Computed values

DFT (PBEsol) gives the barium lanthanum tantalum oxide Ba2LaTaO6 [No. 12] a cell volume per atom of 15.8 Å^3/atom.
DFT (r2SCAN) predicts that orthorhombic tridymite (SiO2) [No. 20] has a cell volume per atom of 14.9 Å^3/atom. As measured, SiO2 (C2221) has a volume of 15.08 Å³/atom (diffraction).
DFT (PBEsol) predicts that intermetallic Mg6CuZn [No. 139] has a C33 of 48.42 GPa, a C44 of 34.08 GPa, a Poisson's ratio (Voigt–Reuss–Hill average) of 0.324, a polycrystalline longitudinal sound velocity of 4.891 km s⁻¹, a shear sound speed (polycrystalline) of 2.497 km s⁻¹ and a Debye temperature (elastic) of 310.5 K.
DFT (PBEsol) predicts that intermetallic BaMgCu2 [No. 12] has a cell volume per atom of 23.8 Å^3/atom.
DFT (r2SCAN) predicts that Sr3AsCl3 [Pm-3m] has a cell volume per atom of 32.3 Å^3/atom.
RPA@r²SCAN predicts that intermetallic Hf2V3Ni [No. 166] has a heat of formation of -0.17 eV atom⁻¹.
LAK predicts that ordered Zr1.5Ti0.5Pd [No. 38] has an electronic density of states near the Fermi level (within about 0.4 eV) of 0.677 states/eV per atom.
DFT (LDA) predicts that NaGaGe [P63/mmc] has a computed lowest direct bandgap of 0.450 eV.
DFT (r2SCAN) predicts that Cs2Rb2BeAsP [R3m] (+0.75% biaxial strain in the (0001) plane) (remark: without LO-TO splitting) has a maximum zone-center phonon frequency (no LO-TO splitting) of 827 cm-1.
HISS predicts that ordered MoGe0.5Si1.5 [No. 38] has a computed band gap Eg of 0.00 eV.
DFT (PBEsol) predicts that GaAl4As5 [I-4m2] has a harmonic mean of the directional hole effective masses of 0.203 mₑ, a polycrystalline shear modulus in the Voigt-Reuss-Hill approximation of 40.21 GPa, a Young's modulus E in the Hill approximation of 101.6 GPa, a Poisson's ratio (Voigt–Reuss–Hill average) of 0.264 and an empirically estimated Vickers hardness of 6.072 GPa.
mBEEF predicts that the titanium niobium molybdenum nitride TiNb2MoN4 [No. 25] has an electronic density of states near the Fermi level (within about 0.2 eV) of 0.186 states/eV per atom.
EAM (force field) gives intermetallic TaAu5 [No. 12] (remark: doubtful: it relaxed to a cell whose proportions differ from the given one's by over 8%) a lowest zone-center optical phonon frequency (negative if imaginary) of 17.55 cm-1.
DFT (PBEsol) gives HgCd3S2Se2 [No. 25] a bulk modulus K of 56 GPa.
hybrid DFT (HSE06) predicts that the copper arsenide Cu4As [No. 87] (uniaxial [110] strain of +2.4%) has an electronic density of states near the Fermi level (within about 0.2 eV) of 0.239 states/eV per atom, an E(ε) − E(0) of 1.580 meV atom⁻¹ and a uniaxial stress σ (positive in tension) of 1.447 GPa.
optB86b-vdW gives RhAuAg4 [Pmmm] (remark: doubtful: it includes the strain energy of another functional's geometry) a heat of formation of 0.11 eV atom⁻¹.
DFT (LDA) predicts that ordered Sn0.5Ge0.25Si0.25 [No. 115] has a cell volume per atom of 27.4 Å^3/atom.
hybrid DFT (HSE06) predicts that intermetallic BaLa [No. 164] has a lowest zone-center optical phonon frequency (negative if imaginary) of 21.15 cm-1.
DFT (PBEsol) gives TiGeSi2O8 [Immm] a static relative permittivity of 21.4.
DFT (PBEsol) gives the strontium calcium oxide SrCa2O3 [No. 164] a harmonic mean of the directional hole effective masses of 0.812 mₑ, a polycrystalline shear modulus in the Voigt-Reuss-Hill approximation of 70.76 GPa, a Young's modulus E in the Hill approximation of 173.9 GPa, a C11 of 196.6 GPa and a C12 of 59.94 GPa.
HSE12s predicts that Ti2TaAl3 [Pmmm] has a Debye temperature (elastic) of 499.3 K.
r²SCAN+rVV10 predicts that ordered Ti2Ge0.5Si0.5 [No. 97] has a heat of formation of -0.69 eV atom⁻¹.
MS1 predicts that Co4SbAs3S4 [No. 1] has a cell volume per atom of 14.9 Å^3/atom.
DFT (PBEsol) predicts that Ag2CdGeS2Se2 [Fmm2] has a lowest zone-center optical phonon frequency (negative if imaginary) of 27.46 cm-1.
hybrid DFT (HSE06) gives ordered Zr2In0.5Ga0.5 [No. 12] a computed band gap Eg of 0.00 eV.
DFT (r2SCAN) predicts that ordered Rb0.8K0.2H [No. 166] ((0001) plane strained biaxially by -3%) (remark: without LO-TO splitting) has a maximum zone-center phonon frequency (no LO-TO splitting) of 793 cm-1.
r²SCAN+D3(BJ) predicts that Zr2SnS2Se4 [No. 156] (remark: without LO-TO splitting) has a maximum zone-center phonon frequency (no LO-TO splitting) of 327 cm-1.
MACE-MPA-0 (machine-learned potential) gives Ba2MnTeO6 [Fm-3m] (-1.5% biaxial strain in the (001) plane) (remark: not the ground state; without LO-TO splitting) a maximum zone-center phonon frequency (no LO-TO splitting) of 686 cm-1.
PBEsol+DMFT predicts that the tantalum titanium vanadium nitride Ta3TiVN5 [No. 156] has a largest long-lived d-shell local moment in the paramagnetic state of 0.224 μB, a largest instantaneous d-shell magnetic moment of 1.691 μB and a m*/m_band of 1.213.
r²SCAN+SOC predicts that the zirconium vanadium nitride Zr3V3N4 [No. 155] has a cell volume per atom of 12.0 Å^3/atom.
PET-OMat-S (machine-learned potential) predicts that the cobalt silicide Co2Si [No. 225] ((001) plane strained biaxially by +2%, remaining dimensions unchanged) has an E(ε) − E(0) of 11.82 meV atom⁻¹ and a mean biaxial stress (tension positive) of 7.471 GPa.
DFT (LDA) gives AlSiCN [No. 156] ((0001) plane strained biaxially by -2.4%) an E(ε) − E(0) of 21.23 meV atom⁻¹ and a mean biaxial stress (tension positive) of -14.48 GPa.